## δ-TiN, (001) biaxial strain, ε = +0.75%
r²SCAN+rVV10 results
volume: 10 Å³ per atom
experiment: unstrained TiN (Fm-3m): volume 9.51 Å³/atom (diffraction)

## GaN, atomically thin sheet
DFT (PBEsol) results
ionization potential: 5.4 eV

## orthorhombic CaCO3 in Pnma, No. 62, +1% [001] uniaxial strain
DFT (PBE) results
remark: doubtful
hole mass (harmonic mean over directions): 2.829 m_e

## hexagonal GaS in P63/mmc, No. 194, relaxed from the NiAs structure type
DFT-LDA results
density of states within about 0.2 eV of the Fermi level: 0.298 states/eV per atom
mean Fermi velocity: 7.397 10⁵ m/s

## tetragonal Zr3Hf2O10 in I4/mmm, No. 139
LAK results
calculated band gap: 4.0 eV

## GaAs in R-3m
PET-MAD-S 1.6 (machine-learned potential) results
shear modulus (Hill average): 37.37 GPa
Young's modulus (Hill average): 93.43 GPa
energy relative to the zinc blende structure: 144.9 meV/atom
Poisson's ratio (Hill average): 0.250
Vickers hardness (empirical estimate): 5.643 GPa
longitudinal speed of sound in a polycrystal: 4.634 km/s
experiment: GaAs (F-43m): shear modulus 46.6 GPa, Knoop hardness 750 kgf/mm² (300 K), longitudinal speed of sound 5.24 km/s; GaAs (sphalerite, F-43m): Poisson's ratio 0.29; GaAs (zincblende, F-43m): Young's modulus 120.4 GPa (isotropic polycrystal average)

## BSb, atomically thin sheet
DFT-LDA results
electron affinity: 4.4 eV

## trigonal Ni2Co4Fe3Si3 in P-3m1, No. 164, (0001) biaxial strain, ε = +2%
DFT (PBE) results
strain normal to the (0001) plane: -1.548 %